Simulation summary

ordered Ba$_{0.5}$Sr$_{0.5}$Co$_{2}$P$_{4}$ [P4/mmm], biaxially strained by +3% in the (001) plane by TM => theoretical E$_{gap}$ 0.00 eV
HgPb$_{5}$Se$_{6}$ [C2/m] by DFT (r2SCAN) => theoretical E$_{gap}$ 0.32 eV
scheelite-type NaO$_{4}$I, biaxially strained by +0.5% in the (001) plane by DFT (LDA) => theoretical E$_{gap}$ 1.20 eV
ordered K$_{1.5}$Rb$_{1.5}$H$_{2}$F [C2] by BEEF-vdW => theoretical E$_{gap}$ 3.78 eV
Hf$_{2}$Ge [I4/mcm] by DFT-PBEsol => theoretical E$_{gap}$ 0.00 eV; vs experimental value: band gap 0 eV (metallic, no gap)
Sc8BiSbTe6 [Fmm2], -1% uniaxial strain along [010] by DFT-PBEsol => theoretical E$_{gap}$ 0.00 eV
Al$_{3}$Ti$_{3}$Co$_{2}$ [Pmmm], constrained to the Co$_{2}$Cu$_{3}$Al$_{3}$ lattice by DFT (r2SCAN) => theoretical E$_{gap}$ 0.00 eV
Fr$_{3}$HF$_{2}$ [P$\bar{3}$m1] by hybrid DFT (HSE06) => theoretical E$_{gap}$ 3.53 eV
Pb$_{2}$CuBa [Cmcm] by hybrid DFT (HSE06) => theoretical E$_{gap}$ 0.00 eV
SrPtAl2 [P21/m] by hybrid DFT (HSE06) => theoretical E$_{gap}$ 0.00 eV
SeOCl$_{2}$ [P2$_{1}$/m] by HLE17 => theoretical E$_{gap}$ 3.31 eV
In$_{2}$GaN$_{3}$ [Imm2] by hybrid DFT (HSE06) => theoretical E$_{gap}$ 1.04 eV